{"formula": "Sc₄In₃N₇", "sg": "Immm, no. 71", "xc": "HSE", "calculated maximum gap around the Fermi energy [eV]": 2.591, "calculated gap between the highest occupied and lowest unoccupied levels [eV]": 2.591}
{"formula": "beryllium diphosphide", "sg": "C2/c, no. 15", "case": "Ir substituting for P (Ir_P) (site 1 of 5), 1 in 16", "xc": "DD-RSH-CAM", "calculated maximum gap around the Fermi energy [eV]": 1.507, "calculated gap between the highest occupied and lowest unoccupied levels [eV]": 1.507}
{"formula": "AgAlO2", "sg": "Pna21", "case": "Ge substituting for Ag, 1 in 8", "xc": "HSE", "calculated maximum gap around the Fermi energy [eV]": 2.399, "calculated gap between the highest occupied and lowest unoccupied levels [eV]": 0.000, "measured": "AgAlO2 (Pna21): optical gap 2.8 eV (give or take 0.1, at an unstated temperature, by diffuse reflectance, on a powder)"}
{"formula": "Mg3Cd2Zn2O7", "sg": "Cm", "case": "Al substituting for Zn (site 1 of 2), 1 in 6", "xc": "GGA-PBEsol", "calculated maximum gap around the Fermi energy [eV]": 0.986, "calculated gap between the highest occupied and lowest unoccupied levels [eV]": 0.000}
{"formula": "Ag2GeSeTe2", "sg": "Cm", "case": "Sb substituting for Te, 1 in 12", "xc": "HSE", "calculated maximum gap around the Fermi energy [eV]": 0.301, "calculated gap between the highest occupied and lowest unoccupied levels [eV]": 0.000}
{"formula": "K₅F₄Cl", "sg": "R-3m, no. 166", "case": "neutral K vacancy (V_K) (site 2 of 3), 40-atom cell", "xc": "HSE", "calculated maximum gap around the Fermi energy [eV]": 6.173, "calculated gap between the highest occupied and lowest unoccupied levels [eV]": 0.000, "total spin moment ms of the cell [μB]": 1, "largest local spin magnetic moment μ_spin [μB]": 0.322}
{"formula": "β′-molybdic anhydride", "xc": "B1WC", "calculated maximum gap around the Fermi energy [eV]": 2.821, "calculated gap between the highest occupied and lowest unoccupied levels [eV]": 2.821, "measured": "MoO3 (orthorhombic alpha-MoO3, Pnma): band gap 3.2 eV"}
{"formula": "Ba₂Ca₂SbBiS", "sg": "I4mm, no. 107", "xc": "optB88-vdW", "calculated maximum gap around the Fermi energy [eV]": 0.557, "calculated gap between the highest occupied and lowest unoccupied levels [eV]": 0.557}